First-principles data

hybrid DFT (HSE06) run on Y2CuZnAs2O2 in P-4m2, +0.8% biaxial strain in the (110) plane finished: cell volume per atom = 17 Å³ per atom
SCAN+rVV10 run on zirconia in P4_2/nmc, under an applied pressure of 10 GPa finished: cell volume per atom = 11 Å³ per atom; vs measured: ZrO2 (P42/nmc) at ambient pressure: volume 11.13 Å³/atom (diffraction)
DFT-PBEsol run on aluminum antimonide in P6_3/mmc finished: cell volume per atom = 23 Å³ per atom; vs measured: AlSb (F-43m): volume 28.86 Å³/atom (diffraction)
mBEEF run on ZnHg2CdTe4 in Pmm2 finished: cell volume per atom = 33 Å³ per atom
DFT (r2SCAN) run on ScRbTe2 in R-3m, under uniaxial strain of -0.5% in the [1-100] direction finished: cell volume per atom = 34 Å³ per atom
DFT (r2SCAN) run on beta-TaNO in P21/c, +1.6% biaxial strain in the (010) plane finished: cell volume per atom = 11 Å³ per atom; vs measured: unstrained TaNO (P21/c): volume 10.66 Å³/atom (diffraction)
AM05 run on AgZn2W in P4/mmm finished: cell volume per atom = 15 Å³ per atom
DFT-PBEsol run on Sn2Pb2Se2TeS in Cm finished: cell volume per atom = 28 Å³ per atom
DFT (r2SCAN) run on Ga2PdPtTi2 in P-6m2, under an applied pressure of 12 GPa finished: cell volume per atom = 14 Å³ per atom
DFT (r2SCAN) run on Ag2Rb2SeTe in P-6m2 finished: cell volume per atom = 32 Å³ per atom
DFT-PBEsol run on Ga2Ni3Fe3 in Fmmm (remark: doubtful: it relaxed to a cell whose proportions differ from the given one's by over 8%) finished: cell volume per atom = 11 Å³ per atom
HSEsol run on cesium nitrite in Amm2 finished: cell volume per atom = 20 Å³ per atom